Simulation summary

HSE gives lithium rubidium molybdate (P63, no. 173) a cell volume per atom of 18.5 Å³/atom. r²SCAN predicts that As3In5PSb (Imm2, no. 44) has a cell volume per atom of 29.2 Å³/atom. r²SCAN predicts that AgCuO2 (I4122, no. 98) has a cell volume per atom of 12.6 Å³/atom. As measured, AgCuO2 (R-3m) has a volume of 12.39 Å³/atom (diffraction). GGA-PBEsol gives SiSn3Ti6Zr (R3m, no. 160) a cell volume per atom of 17.9 Å³/atom. HSE gives O3PSc (R3m, no. 160) a cell volume per atom of 14.3 Å³/atom. GGA-PBEsol gives BaCa3Co2N2Na2 (Fmmm, no. 69) a cell volume per atom of 20.2 Å³/atom. HSE gives BaHfS4Sr (I4mm, no. 107) a cell volume per atom of 26.5 Å³/atom. LDA gives PdPtSn4 (P4/mmm, no. 123) a cell volume per atom of 21.8 Å³/atom. PET-OMat-S (machine-learned potential) predicts that Co3Mn3Si2 (R3m, no. 160) has a cell volume per atom of 11.1 Å³/atom. r²SCAN predicts that Mn3GeC (I4/mcm) (remark: doubtful) has a cell volume per atom of 11.8 Å³/atom. Experimentally, it has a volume of 11.68 Å³/atom (diffraction). GGA-PBEsol predicts that Co2AgAl2 (I4/mmm) has a cell volume per atom of 13.0 Å³/atom. GGA-PBEsol predicts that Hg6Cd2SeS3Te4 (Pm) has a cell volume per atom of 30.3 Å³/atom. MACE-MPA-0+D3(BJ) (machine-learned potential) predicts that O4SSe3Te4 (Cm, no. 8) has a cell volume per atom of 21.0 Å³/atom. GGA-PBEsol predicts that Cu2Pd6V (C2/m, no. 12) has a cell volume per atom of 13.7 Å³/atom. SCAN0 predicts that Ba2FeNbO6 (Fm-3m) (remark: not the ground state) has a cell volume per atom of 13.0 Å³/atom. r2SCAN+SOC predicts that GaNbZn (P4/nmm, no. 129) has a cell volume per atom of 15.5 Å³/atom.